{"formula": "wurtzite indium(III) nitride", "case": "(11-20) surface plane, 7.1 Å film", "xc": "PBE+rVV10L", "E_vac − E_CBM [eV]": 4.87, "lab value": "InN (P63mc): electron affinity 5.7 eV"}
{"formula": "silver hydrogen fluoride", "sg": "R-3m, no. 166", "case": "(11-20) surface plane, 7.4 Å film", "xc": "HSE03", "IP [eV]": 7.20}
{"formula": "zinc gallate spinel", "xc": "MACE-MPA-0 (machine-learned potential)", "average volume per atom [Å3/atom]": 10.8}
{"formula": "InGaAl2Sb4", "sg": "Pm, no. 6", "xc": "PET-OMat-S (machine-learned potential)", "average volume per atom [Å3/atom]": 31.7}
{"formula": "BiSbSe3", "sg": "R3m, no. 160", "xc": "MACE-MPA-0+D3(BJ) (machine-learned potential)", "lowest Γ-point phonon frequency excluding acoustic modes (imaginary reported as negative) [cm^-1]": 48.97}
{"formula": "NbVC", "sg": "P2_1/m, no. 11", "xc": "SevenNet-0 (machine-learned potential)", "formation enthalpy [eV atom⁻¹]": -0.41}
{"formula": "Bi3SbTe6", "case": "neutral tellurium-site vacancy (V_Te) (site 5 of 6) in a sheet, 20-atom cell", "xc": "rSCAN", "remark": "doubtful", "E_vac − E_CBM [eV]": 4.45}
{"formula": "Zn8S5Se3", "sg": "P3m1, no. 156", "xc": "MACE-MPA-0 (machine-learned potential)", "elastic constant C44 [GPa]": 25.16}
{"formula": "chalcopyrite ZnGeP2", "sg": "I-42d", "xc": "BLYP", "average volume per atom [Å3/atom]": 22.2, "lab value": "volume 20.05 Å³/atom (diffraction)"}
{"formula": "beta-Bi2Pd", "case": "(100) surface plane, 6.7 Å film", "xc": "PBE", "electron work function [eV]": 4.18}
{"formula": "ε-Ti2N", "sg": "P42/mnm", "case": "(100) surface, 9.8 Å film", "xc": "PBEsol", "electron work function [eV]": 3.36}
{"formula": "GeSi9", "sg": "I-4, no. 82", "xc": "r²SCANh", "calculated width of the largest electronic gap close to EF [eV]": 1.235, "calculated ε(lowest unoccupied) − ε(highest occupied) [eV]": 1.235}
{"formula": "Al3GaN4", "sg": "Pm-3m, no. 221", "xc": "PBEsol", "mean clamped-ion dielectric constant": 5.788, "zero-frequency electronic refractive index (directional average)": 2.406, "birefringence (ne − no)": 0.000}
{"formula": "tin(IV) sulfide", "case": "2D sheet", "xc": "PBE+D3(BJ)", "IP [eV]": 6.81}
{"formula": "R8 germanium", "sg": "R-3, no. 148", "case": "tin substitutional (Sn_Ge) (site 1 of 2), 6.25% Sn", "xc": "GFN1-xTB (tight binding)", "density of states N(E) averaged over approximately EF ± 0.4 eV [states/eV per atom]": 0.210}
{"formula": "Sn3S2Se4", "sg": "Cm", "xc": "PBE+D3(BJ)", "average volume per atom [Å3/atom]": 24.5}
{"formula": "In3P2As", "sg": "Imm2, no. 44", "xc": "PBE0", "calculated band gap [eV]": 1.59}
{"formula": "vacancy-ordered double perovskite rubidium hexaiodoplatinate", "xc": "PBEsol", "average volume per atom [Å3/atom]": 38.4, "lab value": "volume 39.20 Å³/atom (diffraction)"}
{"formula": "orthorhombic germanium monosulfide", "case": "2D sheet, 3 layers", "xc": "rev-vdW-DF2", "E_vac − E_CBM [eV]": 3.76, "lab value": "GeS (Pnma): electron affinity 4.11 eV (photoemission ionisation energy minus band gap)"}
{"formula": "BiSb3Se3Te3", "sg": "Cm", "case": "sheet, 1 layer", "xc": "HSE06", "remark": "doubtful", "E_vac − E_CBM [eV]": 4.64}
{"formula": "In5GaSe5S", "sg": "Cm", "xc": "PET-OMat-S+D3(BJ) (machine-learned potential)", "lowest Γ-point phonon frequency excluding acoustic modes (imaginary reported as negative) [cm^-1]": 41.28}
{"formula": "PdAuPb4", "sg": "I422, no. 97", "xc": "PBE", "density of states N(E) averaged over approximately EF ± 0.4 eV [states/eV per atom]": 0.466}
{"formula": "GeSiO4", "sg": "Cmmm", "case": "(010) surface, 12.4 Å film", "xc": "PBE", "IP [eV]": 7.79}
{"formula": "GeSi3", "sg": "P-4m2, no. 115", "case": "neutral germanium-site vacancy (V_Ge), 64-atom cell", "xc": "HSE06", "remark": "doubtful", "M_tot per cell [Bohr magnetons]": 0.000}
{"formula": "vanadium diselenide", "sg": "P-3m1, no. 164", "case": "2D sheet, 4 layers", "xc": "PBE+D3(BJ)", "magnetic moment [μB/atom]": 0.16}
{"formula": "InGaPSb", "sg": "R3m", "case": "(11-20) surface, 6.4 Å film", "xc": "PBE", "calculated band gap [eV]": 0.24}
{"formula": "GaAl4As5", "sg": "I-4, no. 82", "case": "(100) surface plane, 4.5 Å film", "xc": "HSE06", "remark": "doubtful: the step to a band edge, which was taken from another method's bands, may not hold here", "calculated band gap [eV]": 0.55}
{"formula": "4H-zinc(II) sulfide", "sg": "P6_3mc, no. 186", "xc": "PBEsol", "a-axis lattice constant [Å]": 3.787, "unit cell dimension c [Å]": 12.39, "lab value": "a = 3.82, c = 12.48 Å (4H)"}
{"formula": "NbMoAl10", "sg": "R-3, no. 148", "xc": "PBE", "a-axis lattice constant [Å]": 4.999, "unit cell dimension c [Å]": 26.49}
{"formula": "InGa5Se3Te2S", "case": "2D sheet", "xc": "PBEsol", "average nearest-neighbour interatomic distance [Å]": 2.463, "vertical height h between the lowest and highest atoms [Å]": 5.059, "a-axis lattice constant [Å]": 6.701, "unit cell dimension b [Å]": 11.53, "average distance d_avg from In to the 4 nearest atoms [Å]": 2.664, "average distance d_avg from Ga to the 4 nearest atoms [Å]": 2.498}
{"formula": "Ge4Si", "sg": "I-4m2, no. 119", "case": "aluminum replacing germanium (Al_Ge) (site 2 of 5), 12.5% Al", "xc": "PBE", "a-axis lattice constant [Å]": 4.006, "unit cell dimension c [Å]": 28.99, "average nearest-neighbor distance at the 4-coordinate dopant site [Å]": 2.516, "atomic volume change ΔΩ/Ω0 [%]": 1.013}
{"formula": "Pt3PdSi4", "sg": "Pm, no. 6", "xc": "PBEsol", "density of states N(E) averaged over approximately EF ± 0.4 eV [states/eV per atom]": 0.244}